DFT results

Q: What does rev-vdW-DF2 give for Bi3Se3O2 (I4/mmm)?
A: The calculated energy gap is 0.28 eV.

Task: estimate the HSE06 result for In3GaTeS3 (Pm) (+1% biaxial strain in the (001) plane).
Answer: calculated energy gap 1.87 eV

Q: What does HSE06 give for SrRhO3 (P63/mmc)?
A: The calculated energy gap is 0.00 eV.

Q: What does TM give for ordered Cd0.4Zn0.6Se0.2S0.2Te0.6 (Cm) (Cm-type order, 67% pairs of dissimilar atoms)?
A: The calculated energy gap is 0.36 eV.

Q: What does HSE06+D3 give for Bi3InS6 (R3m) (at 1.5 gigapascals)?
A: The calculated energy gap is 1.37 eV.

Task: estimate the HSE06 result for ordered Mg0.5Cd1.5TaPd9 (I4mm).
Answer: calculated energy gap 0.00 eV

Task: estimate the optB88-vdW result for ordered In1.5Al0.5NAs (Cm).
Answer: calculated energy gap 0.00 eV

Task: estimate the LDA result for V2Sn2S3Se5 (P3m1) (spins alternating (10-10) planes).
Answer: calculated energy gap 0.00 eV

Task: estimate the r²SCAN result for Ba2LuBiO6 (P4/mmm) (P4/mmm-type order, 33% pairs of dissimilar atoms).
Answer: calculated energy gap 0.00 eV

Q: What does HSE06 give for Ta5VCo10 (Immm) (biaxial ε∥ = +1.5%, (001) plane)?
A: The calculated energy gap is 0.00 eV.

Task: estimate the DSH result for C7H3ClN2O2 (P-1) (at 6 GPa).
Answer: calculated energy gap 4.41 eV

Task: estimate the HSE06 result for Ca2Cu2ZnO2S2 (I4/mmm) (biaxial ε∥ = -3%, (100) plane).
Answer: calculated energy gap 2.25 eV

Task: estimate the vdW-DF2 result for CaAuAs (P63mc).
Answer: calculated energy gap 0.00 eV

Q: What does HSE06+D3 give for N2O (Pnma) (at 4 GPa)?
A: The calculated energy gap is 7.34 eV.

Experimentally, unstrained Cr5B3 (I4/mcm) has a band gap of 0 eV (metallic, no gap).
Task: estimate the HSE06 result for Cr5B3 (I4/mcm) (biaxial ε∥ = +1.5%, (001) plane).
Answer: calculated energy gap 0.00 eV

Q: What does HSEsol give for C2H8MgN2O4S2 (P21/c) (at 2 gigapascals)?
A: The calculated energy gap is 5.33 eV.

Task: estimate the rev-vdW-DF2 result for VPt4SSe9 (P3m1).
Answer: calculated energy gap 0.00 eV

Task: estimate the HSE06 result for Pd2CuAuZn (Cmcm) (cell parameters taken from Pd2AgAuZn).
Answer: calculated energy gap 0.00 eV

Q: What does rVV10 give for MoReS2Te2 (Cm)?
A: The calculated energy gap is 0.00 eV.

Task: estimate the GGA-PBEsol result for Y2SnC (P63/mmc) ([11-20] axis strained uniaxially by -3.6%).
Answer: calculated energy gap 0.00 eV

When Xe (Fm-3m) is measured, the band gap is 9.3 eV (6 K, Wannier fit to the exciton series in reflectivity).
Q: What does LDA give for xenon (Xe) (Im-3m)?
A: The calculated energy gap is 5.83 eV.

Task: estimate the GGA-PBEsol result for Fe4MnAl2 (R-3m) (at 2 gigapascals).
Answer: calculated energy gap 0.00 eV

Q: What does HSE06 give for Mg2HgZnS4 (Cm)?
A: The calculated energy gap is 2.41 eV.

Q: What does GW (G0W0 from PBE) give for ordered WSe0.25Te1.75 (Pm)?
A: The calculated energy gap is 1.17 eV.

Q: What does CAM-B3LYP give for Li2TlGaSe4 (C2)?
A: The calculated energy gap is 4.76 eV.

As measured, unstrained CuInS2 (I-42d) has a band gap of 1.57 eV.
Q: What does MS2 give for CuAu-ordered CuInS2 (P-4m2) (-1% uniaxial strain along [110])?
A: The calculated energy gap is 0.15 eV.

Task: estimate the GGA-PBEsol result for Fe4Co3Pt (I4/mmm).
Answer: calculated energy gap 0.00 eV

Task: estimate the HSE06 result for Ba3Hf2S7 (I4/mmm).
Answer: calculated energy gap 1.47 eV

Q: What does HSE06+D3(BJ) give for C5H4N2O2 (P21/m) (at 1 gigapascals)?
A: The calculated energy gap is 4.34 eV.

Task: estimate the HISS result for SrLaRu2Ge2 (P4mm).
Answer: calculated energy gap 0.00 eV

Q: What does HSEsol give for Nb4Ru4CN3 (P-1)?
A: The calculated energy gap is 0.00 eV.

Experimentally, unstrained InGaS3 (P61) has a band gap of 2.73 eV (imaging spectroscopic ellipsometry).
Q: What does HSE06 give for InGaS3 (P61) ((0001) in-plane biaxial strain of +2%, no out-of-plane cell relaxation)?
A: The calculated energy gap is 3.16 eV.